First-principles data

We ran r2SCAN on the (111) SrPdGe₃ surface (I4mm, no. 107) and found that its γ_surf is 0.84 J/m².
We ran RPBE on the (310) surface of FeCo4 (I4/m) and found that its ΔE_H (RPBE) is -0.41 eV, its ΔE_N (RPBE) is -0.29 eV and its hydrogen adsorption energy minus nitrogen adsorption energy calculated with the RPBE functional is -0.119 eV.
We ran r2SCAN on ThGeTe (I4/mmm, no. 139) and found that its mean surface energy of the equilibrium morphology is 0.49 J/m², its fractional area of the dominant set of symmetry-equivalent faces on the Wulff polyhedron is 62 %, its particle flatness (Wulff model) is 3.194, its Wulff shape elongation is 1, its sphericity of the equilibrium crystal shape is 0.73 and its formation energy at a particle size of 5 nm is -0.997 eV/atom.
When the O vacancy in rhombohedral Zn₂GeO₄ is calculated with the study of a defect in HSE06 (with r2SCAN's lattice and size correction), the deepest defect level from the nearest band edge (HSE06) is 1.81 eV.
We ran HSE06 with spin-orbit coupling where it matters, at 300 K on SrSn₃Se₄ (Pm, no. 6) and found that its hole density-of-states effective mass (HSE06) is 0.41 m₀.
When Zn3Al2Te6 (C2) is calculated with r2SCAN, the crystallographic density Dx is 5.09 g cm⁻³, the decomposition energy ΔEd (compound minus competing phases) is 11 meV/atom and the cohesive energy (E_coh) is 2.86 eV/atom.
When Fe₅Ni (Cmmm, no. 65) is calculated with r2SCAN+rVV10, the E_form of the lowest-energy stoichiometric antisite pair is 0.02 eV.
When Sr₂HfS₄ (Pbca, no. 61) is calculated with HSE06, the theoretical direct band gap is 2.46 eV, the theoretical E_gap with SO coupling is 2.41 eV, the crystallographic density Dx is 4.39 g cm⁻³ and the decomposition energy ΔEd (compound minus competing phases) is 40 meV/atom.
We ran r2SCAN on Hf₂Ta₃B₆ (Cmmm, no. 65) and found that its net magnetic moment μ is 0.00 Bohr magnetons per atom.
When Na₂Mo₃Te₃O₁₆ (C2, no. 5) is calculated with G0W0@r2SCAN, the theoretical G₀W₀ quasiparticle band gap is 4.23 eV. Measurements on it find a band gap of 2.95 eV.
We ran r2SCAN+U on the (100) B-phase VO₂ surface and found that its γ_surf is 0.72 J/m².
When MoSeS (Pnma, no. 62) is calculated with r2SCAN+D4, the atomic volume is 19.6 Å^3/atom.
When BiAl(BO₃)₂ (C2, no. 5) is calculated with HSE06, the theoretical direct band gap is 6.18 eV and the theoretical E_gap with SO coupling is 5.16 eV.
When Pb₁₆Ti₇SiO₃₂ (Cm, no. 8) is calculated with r2SCANh, the theoretical E_gap with SO coupling is 3.40 eV, the crystallographic density Dx is 7.04 g cm⁻³ and the decomposition energy ΔEd (compound minus competing phases) is 104 meV/atom.
We ran PBEsol on C15 CaPt2 (Fd-3m) and found that its heat of formation is -0.92 eV/atom.
When Sr₂Sb₂O₇ (Imma, no. 74) is calculated with derived from a search for surface states (r2SCAN), the bulk bandgap retention at the surface with a semilocal functional is 62 %.
We ran r2SCAN+rVV10 on Cu₃ZrSe₃ (R3̄, no. 148) (remark: the magnetic order is undecided) and found that its largest local moment is 0.54 μB, its magnetisation μ0M is 0.09 T and its energetic preference for ferromagnetism over the lowest-lying alternative ordering is 1 meV per magnetic atom.
When Zr₁₀Al₃Sb₃ (Fmm2, no. 42) is calculated with r2SCAN, the mean surface energy of the equilibrium morphology is 1.65 J/m², the fractional area of the dominant set of symmetry-equivalent faces on the Wulff polyhedron is 28 %, the particle flatness (Wulff model) is 1.04, the Wulff shape elongation is 1.02, the sphericity of the equilibrium crystal shape is 0.97 and the formation energy at a particle size of 5 nm is -0.402 eV/atom.
We ran r2SCAN on ZrAu2 (I4/mmm) and found that its theoretical energy band gap is 0.00 eV.
When Mg₂₆CdSe₂₇ (Fm3̄m, no. 225) is calculated with r2SCANh, the heat of formation is -1.47 eV/atom.
We ran r2SCAN on Pt₃Sn₂ (Cmcm, no. 63) and found that its crystallographic density Dx is 14.46 g cm⁻³, its decomposition energy ΔEd (compound minus competing phases) is 24 meV/atom, its cohesive energy (E_coh) is 5.21 eV/atom and its electronic density of states at the Fermi level N(EF) is 0.35 per eV per atom.
We ran r2SCAN on the (310) V₃Si surface (P4₂/n, no. 86) and found that its WF is 4.16 eV. As measured, V3Si (A15 (beta-tungsten structure), Pm-3n) has a work function of 4.4 eV ((001) face, previous measurement quoted).
We ran r2SCAN0 on RbSr23Zr4O32 (Cmmm) and found that its heat of formation is -3.07 eV/atom.
When MgCN₂ (R3̄m, no. 166) is calculated with r2SCAN, the atomic volume is 10.9 Å^3/atom.